Calculated properties

monoclinic ReO2 in P21/c was studied in r²SCAN, where its volume equals 10.8 Å3/atom. Experiment gives ReO2 (Pbcn) a volume of 10.41 Å³/atom (diffraction).
Within r²SCAN, monoclinic rubidium copper fluoride (RbCu2F5) in C2/c is found to have a net spin moment of 0.00 μB per atom.
cubic cesium manganese bromide (Cs2MnBr6) in Fm-3m was studied in r2SCAN+U, where its crystal density equals 4.26 g/cm³ and its energy above the convex hull of competing phases equals 39 meV/atom.
Within GGA-PBE, rhombohedral lanthanum cobalt iron oxide (La2CoFeO6) in R-3 is found to have a formation enthalpy of -2.33 eV/atom.
monoclinic cesium cobalt niobium oxide (Cs3CoNbO5) in P21/m was studied in r2SCAN+U, where its volume equals 24.6 Å3/atom.
rhombohedral lutetium chromium oxide (Lu2Cr3O12) in R32 was studied in r2SCAN+U, where its crystal density equals 3.63 g/cm³.
Within HSE, tetragonal rubidium gold iodide (Rb2AuI7) in I4/mmm is found to have a calculated band gap of 1.22 eV.
Within r²SCAN, rhombohedral barium lanthanum bismuth oxide (Ba2LaBiO6) in R-3 is found to have a clamped-ion permittivity ε_∞ computed with the r2SCAN functional of 4.41.